Compound	Space group	System	Method	Remark	Result	measured
SrPbN2	I-42d	-	LDA	-	formation energy per atom -0.19 eV per atom	-
AgFeSb	P4/nmm	-	PBEsol	-	lowest ω_opt(Γ) (< 0 if imaginary) 69.54 cm-1	-
Ti2PtPd3	Pmm2	-	PBEsol	-	calculated density 11.40 g cm⁻³; average nearest-neighbor distance ⟨dNN⟩ 2.691 angstrom; a-axis lattice constant 2.864 angstrom; b lattice parameter 3.659 angstrom; lattice constant c 8.477 angstrom; mean distance between the titanium site and the 12 closest atoms 2.753 angstrom	-
Zn2TaN3	Cmc21	-	r²SCAN+D3(BJ)-ATM	-	ε(0) 12.0	-
ZrIn2Ga	P4/mmm	-	PBEsol	-	cell volume per atom 20.2 Å³/atom	-
BeCdHg2Te4	I-4	-	HSE06	-	computed bandgap energy 1.19 eV	-
Ca2Co4B4ON	Cmmm	uniaxial [100] strain of -2.4%	r²SCAN	-	cell volume per atom 10.1 Å³/atom	-
Ta5Ge	Cmmm	-	LDA	-	computed bandgap energy 0.00 eV	-
CaYSn2	P4/mmm	-	PBEsol	-	C13 42.05 GPa; C33 101.6 GPa; C44 30.77 GPa; ħω_p (directional average) 5.599 eV; in-plane Drude plasma frequency 6.152 eV; unscreened plasma frequency along c 4.282 eV	-
half-Heusler ZrRhBi	-	under biaxial strain of -2% in the (001) plane	PBEsol	without LO-TO splitting	top zone-centre optical mode 206 cm-1	-
ordered Ga0.4Al0.6P	I-4m2	P = 3 GPa	r²SCAN	-	lowest ω_opt(Γ) (< 0 if imaginary) 82.92 cm-1	-
Sn2ZrSiO6	R3	-	r²SCAN+rVV10	-	lowest ω_opt(Γ) (< 0 if imaginary) 117.3 cm-1	-
BiSI	C2/m	-	LDA	doubtful: it includes the strain energy of another functional's geometry	formation energy per atom -0.61 eV per atom	BiSI (Pnma): formation enthalpy -116.3 kJ/mol (powder, 298 K, decomposition pressure measurements)
RbGaAsH	P3m1	-	DD-r²SCANH	-	computed bandgap energy 1.93 eV	-
w-boron nitride	-	+0.75% shear deformation between [11-20] and [1-100]	HSE06	-	average nearest-neighbor distance ⟨dNN⟩ 1.552 angstrom; shortest center-to-vertex distance in the N coordination polyhedron 1.552 angstrom; maximum first-shell N–neighbour separation r_max 1.570 angstrom	-
ZrHfNbN3	P3m1	under biaxial strain of -1.5% in the (0001) plane	optPBE-vdW	-	cell volume per atom 11.4 Å³/atom	-